* Mn-Ga compound MnGa<sub>4</sub> (R-3m, no. 166), Sn atom occupying a Ga lattice site, 1 in 24: PBEsol lattice parameter along the a axis 7.841 Å, unit-cell edge length c 4.850 Å, average distance from the impurity site to the 2 nearest atoms 2.489 Å, per-atom volume change ΔV/V<sub>0</sub> 1.485 %
* PtOSe (P3m1, no. 156): rVV10 lattice parameter along the a axis 3.519 Å, unit-cell edge length c 4.413 Å, ρ 10.18 g/cc, average nearest-neighbour interatomic distance 2.326 Å, average bond length from Se to its 3 closest atoms 2.436 Å
* LiTi3Se6 (P-3m1): PBE+D3(BJ) lattice parameter along the a axis 3.514 Å, unit-cell edge length c 18.11 Å
* Rh-Ni-Al compound RhNiAl<sub>2</sub> (P4/mmm, no. 123): PBEsol lattice parameter along the a axis 2.930 Å, unit-cell edge length c 5.811 Å, ρ 7.173 g/cc, average nearest-neighbour interatomic distance 2.513 Å, shortest nearest-neighbor distance 2.496 Å
* indium gallium antimonide (In<sub>2</sub>GaSb<sub>3</sub>) (P3m1, no. 156), Cd atom occupying an In lattice site (site 1 of 2), 1 in 8: PBEsol lattice parameter along the a axis 4.495 Å, unit-cell edge length c 11.12 Å, average distance from the impurity site to the 4 nearest atoms 2.755 Å, per-atom volume change ΔV/V<sub>0</sub> -0.623 %
* theta-TaN (P-6m2), Zr substituting for Ta, 1 in 18: PBEsol lattice parameter along the a axis 2.935 Å, unit-cell edge length c 2.875 Å, average distance from the impurity site to the 6 nearest atoms 2.265 Å, per-atom volume change ΔV/V<sub>0</sub> 0.675 %
* Mn2CoPd (P4/mmm): PBEsol lattice parameter along the a axis 2.924 Å, unit-cell edge length c 6.003 Å, ρ 8.907 g/cc, average nearest-neighbour interatomic distance 2.519 Å, shortest nearest-neighbor distance 2.480 Å
* SnSi3Ge4 (P3m1), P substituting for Ge (site 3 of 4), 1 in 16: PBEsol lattice parameter along the a axis 4.022 Å, unit-cell edge length c 13.16 Å, average distance from the impurity site to the 4 nearest atoms 2.416 Å, per-atom volume change ΔV/V<sub>0</sub> -0.393 %
* Ru-Rh-Co-Al compound Ru<sub>4</sub>RhCoAl<sub>6</sub> (P4mm, no. 99): PBEsol lattice parameter along the a axis 4.185 Å, unit-cell edge length c 8.873 Å
* fcc Ag: r2SCAN lattice parameter along the a axis 4.106 Å, ρ 10.35 g/cc, average nearest-neighbour interatomic distance 2.904 Å, average bond length from Ag to its 12 closest atoms 2.904 Å; vs observed: a = 4.085 Å, density = 10.5 g/cm³ (pure)
* L12 PtNi<sub>3</sub>, Ag atom occupying a Pt lattice site, 12.5% Ag: PBE lattice parameter along the a axis 3.659 Å, average distance from the impurity site to the 12 nearest atoms 2.613 Å, per-atom volume change ΔV/V<sub>0</sub> 0.323 %
* ordered Ge<sub>0.4</sub>Si<sub>0.6</sub> (Cm, no. 8), P atom occupying a Si lattice site (site 4 of 6), 1 in 18: PBEsol lattice parameter along the a axis 12.91 Å, cell length b 3.921 Å, unit-cell edge length c 9.529 Å, average distance from the impurity site to the 4 nearest atoms 2.370 Å, per-atom volume change ΔV/V<sub>0</sub> -0.703 %
* manganese aluminum oxide (MnAlO<sub>3</sub>) (P-1, no. 2), N atom occupying an O lattice site (site 2 of 3), 1 in 18: r2SCAN lattice parameter along the a axis 4.792 Å, cell length b 4.900 Å, unit-cell edge length c 5.178 Å, average distance from the impurity site to the 3 nearest atoms 1.904 Å, per-atom volume change ΔV/V<sub>0</sub> -0.848 %
* LaIr3B2 (P6/mmm): r2SCAN lattice parameter along the a axis 5.555 Å, unit-cell edge length c 3.118 Å, ρ 14.69 g/cc, average nearest-neighbour interatomic distance 2.384 Å, average bond length from La to its 20 closest atoms 3.185 Å; vs observed: a = 5.546, c = 3.115 Å (300 K, powder XRD)
* Nb-W compound Nb<sub>2</sub>W (Fmmm, no. 69): PBEsol lattice parameter along the a axis 3.210 Å, cell length b 4.560 Å, unit-cell edge length c 13.73 Å, ρ 12.21 g/cc, average nearest-neighbour interatomic distance 2.759 Å, shortest nearest-neighbor distance 2.759 Å
* TiPt2S2Se4 (P3m1), As substituting for Se (site 4 of 4), 25% As: PBE+D3(BJ) lattice parameter along the a axis 3.609 Å, unit-cell edge length c 15.35 Å, average distance from the impurity site to the 3 nearest atoms 2.476 Å, per-atom volume change ΔV/V<sub>0</sub> -2.011 %